First-principles data

BaAuSF [P4/nmm] was studied in r²SCAN+rVV10, where its computed E_g^dir equals 0.83 eV.
AgI-IV was studied in r²SCAN+D4, where its computed E_g^dir equals 1.83 eV. When AgI (P63mc) is measured, the band gap is 2.8 eV.
RbPH2 [P2_1/m, #11] was studied in HSE06 hybrid DFT, where its computed E_g^dir equals 2.93 eV, its density ρ equals 2.09 g/cm³ and its decomposition energy ΔE_d (compound minus competing phases) equals -47 meV per atom.
Within HSE06+D3, K2Pb2Ge2O7 [P-3] is found to have a computed E_g^dir of 4.39 eV, a density ρ of 5.60 g/cm³ and a decomposition energy ΔE_d (compound minus competing phases) of -34 meV per atom.
Within HSE06 hybrid DFT, Pb2MgWO6 [Fm-3m] is found to have a computed E_g^dir of 3.84 eV, a density ρ of 9.45 g/cm³ and a decomposition energy ΔE_d (compound minus competing phases) of 44 meV per atom. When Pb2MgWO6 (C2221) is measured, the density is 9190 kg/m³.
Within HSE06 hybrid DFT, NbRbO2 [P6_3/mmc, #194] is found to have a computed E_g^dir of 2.21 eV, a density ρ of 6.51 g/cm³ and a decomposition energy ΔE_d (compound minus competing phases) of 171 meV per atom.
Within HSE06 hybrid DFT, Lu2CI2 [P-3m1, #164] is found to have a computed E_g^dir of 1.79 eV.
Zn4RbAs2P [P4/mmm, #123] was studied in HSE06 hybrid DFT, where its computed E_g^dir equals 0.59 eV.
Within HSE06 hybrid DFT, BeAg3TeI3 [R3m, #160] is found to have a computed E_g^dir of 2.50 eV.
VCu2LiS4 [P-42m, #111] was studied in DFT (PBEsol), where its computed E_g^dir equals 1.11 eV.
GdCN2F [Cmcm, #63] was studied in r2SCAN meta-GGA, where its computed E_g^dir equals 3.02 eV.
Cu2Li4S3 [Fmmm, #69] was studied in HSE06 hybrid DFT, where its computed E_g^dir equals 2.64 eV.
Within HSE06 hybrid DFT, hexagonal antiperovskite Ba3SbN is found to have a computed E_g^dir of 1.43 eV.
Mg4CuAsS3 [P3m1, #156] was studied in HSE06 hybrid DFT, where its computed E_g^dir equals 1.19 eV and its density ρ equals 2.80 g/cm³.
Within rev-vdW-DF2, rucklidgeite (Bi2PbTe4) [R-3m, #166] is found to have a computed E_g^dir of 0.40 eV.
Within HSE06 hybrid DFT, LiIO2F2 [Imma] is found to have a computed E_g^dir of 5.50 eV.
AcBa2N2I [Pc, #7] was studied in r2SCAN meta-GGA, where its computed E_g^dir equals 1.31 eV and its computed E_gap with SO coupling equals 1.14 eV.
SnNa2O2 [P2_12_12_1, #19] was studied in HSE06 hybrid DFT, where its computed E_g^dir equals 3.23 eV.
Within HSE06 hybrid DFT, BaNdO4B [Amm2, #38] (remark: 4f levels left out) is found to have a computed E_g^dir of 4.84 eV.
ScNa3F6 [Fm-3m, #225] was studied in HSE06 hybrid DFT, where its computed E_g^dir equals 7.88 eV.
Within r2SCAN meta-GGA, TlGeCl3 [R3c, #161] is found to have a computed E_g^dir of 3.89 eV.
Ti2BaNa2N4 [I4_1/acd, #142] was studied in HSE06 hybrid DFT, where its computed E_g^dir equals 2.83 eV.
Na2Ba4O6 [R3m, #160] was studied in HSE06 hybrid DFT, where its computed E_g^dir equals 3.67 eV.
Cd4NaP3 [R-3m, #166] was studied in HSE06 hybrid DFT, where its computed E_g^dir equals 0.59 eV.